Calculated properties

Task: estimate the revPBE result for AgCu2Au [P3m1] (+1.2% biaxial strain in the (10-10) plane).
Answer: V/N 15.8 Å^3/atom

In experiments on unstrained H12CuSnN2O6 (P-1), the volume is 7.88 Å³/atom (diffraction).
Task: estimate the r2SCAN+D3(BJ) result for H12CuSnN2O6 [P-1] (-1.5% biaxial strain in the (100) plane).
Answer: V/N 7.3 Å^3/atom

Task: estimate the PBE result for Sn4GeS3Te2 [R3m, rhombohedral].
Answer: V/N 27.2 Å^3/atom

Task: estimate the rev-vdW-DF2 result for WReS4 [P21/m] (at 1 GPa).
Answer: V/N 17.9 Å^3/atom

Task: estimate the PBEsol result for CoPt2Ni [P3m1].
Answer: V/N 13.1 Å^3/atom

Task: estimate the PBE result for PbFe2O4 [Cc].
Answer: V/N 16.0 Å^3/atom

Task: estimate the PBEsol result for SnSi3Ge4 [Cm, monoclinic] ((100) in-plane biaxial strain of -1.5%).
Answer: V/N 22.4 Å^3/atom

Task: estimate the PET-OMAD-S (machine-learned potential) result for the hafnium zirconium carbide Hf2Zr3C5 [R-3m, rhombohedral].
Answer: V/N 12.5 Å^3/atom

Task: estimate the SevenNet-l3i5 (machine-learned potential) result for the potassium lithium aluminum phosphide K8LiAlP4 [C2/m, monoclinic] ((010) in-plane biaxial strain of +1%).
Answer: V/N 37.6 Å^3/atom

Measurements on Ru (P63/mmc) find a volume of 13.55 Å³/atom (diffraction).
Task: estimate the r²SCAN result for Ru [Fm-3m, cubic].
Answer: V/N 13.6 Å^3/atom

Task: estimate the rigid-ion Morse (force field) result for the strontium scandium titanium oxide SrSc2TiO6 [R3, rhombohedral].
Answer: V/N 12.5 Å^3/atom

Task: estimate the PBEsol result for Zn3S2Se [Cm, monoclinic] (uniaxial strain ∥ [100]: -2.4%).
Answer: V/N 20.1 Å^3/atom

Task: estimate the r²SCAN result for the lutetium telluride Lu2Te3 [R-3c, rhombohedral].
Answer: V/N 33.9 Å^3/atom

Q: What does MACE-MPA-0 (machine-learned potential) give for the indium aluminum arsenide In6AlAs7 [Cm, monoclinic] (uniaxial strain ∥ [100]: +0.8%)?
A: The V/N is 28.7 Å^3/atom.

Task: estimate the PET-OMat-S (machine-learned potential) result for InSb5Al2N8 [I-4m2].
Answer: V/N 16.1 Å^3/atom

Task: estimate the GFN1-xTB (tight binding) result for SiGe7 [Cm, monoclinic] (P = 1 GPa).
Answer: V/N 23.7 Å^3/atom

When unstrained MgCO3 (R-3c) is measured, the volume is 9.32 Å³/atom (diffraction).
Task: estimate the PET-OMat-S (machine-learned potential) result for magnesite (MgCO3) [R-3c, rhombohedral] (uniaxial strain ∥ [11-20]: +2.4%).
Answer: V/N 9.8 Å^3/atom

Task: estimate the PET-OMat-S (machine-learned potential) result for LiBiHfZrO6 [F-43m, cubic] (P = 9 GPa).
Answer: V/N 13.3 Å^3/atom

Q: What does LDA give for SrPbCl4 [R-3m] (+3% uniaxial strain along [11-20])?
A: The V/N is 26.9 Å^3/atom.

As measured, V3Sn (P63/mmc) at ambient pressure has a volume of 15.99 Å³/atom (diffraction).
Q: What does r²SCAN give for D019 V3Sn (P = 4 GPa)?
A: The V/N is 15.0 Å^3/atom.

Q: What does PBEsol give for In2GeSiO7 [Cm, monoclinic] ((010) in-plane biaxial strain of +1%)?
A: The V/N is 12.6 Å^3/atom.

Task: estimate the PBE result for PbSnSSe [R3m] (at 3 GPa).
Answer: V/N 25.9 Å^3/atom

Q: What does rVV10 give for WMoSTe3 [P3m1, trigonal]?
A: The V/N is 24.5 Å^3/atom.

Task: estimate the PET-OMat-S (machine-learned potential) result for the sodium lead copper bromide Na2PbCuBr6 [Fm-3m, cubic].
Answer: V/N 32.9 Å^3/atom